First-principles data

In the lab, bulk ZnP2 (P41212) shows a band gap of 2.22 eV (4.2 K, indirect absorption edge).
Task: estimate the HSE06@PBE result for the (001) surface of α-ZnP2 (slab thickness = 13.8 Å).
Answer: calculated energy band gap 2.19 eV

Task: estimate the PW91 result for the (100) surface of tetragonal rutile SnO2 (slab thickness = 7.2 Å) (remark: doubtful: it includes the strain energy of another functional's geometry).
Answer: surface energy γ 1.08 J/m²

Task: estimate the LAK result for the neutral Si(i) defect in Pt4GeSi3 (Pmc2_1) (supercell size: 32 atoms).
Answer: average DOS within approximately ±0.4 eV of the Fermi level 0.272 states/eV per atom

When ZnSe (F-43m) is measured, the ionisation energy is 6.7 eV (sum of band gap and electron affinity).
Task: estimate the HSE06@PBE result for the (10-10) surface of wurtzite ZnSe (slab thickness = 3.4 Å).
Answer: IP 6.39 eV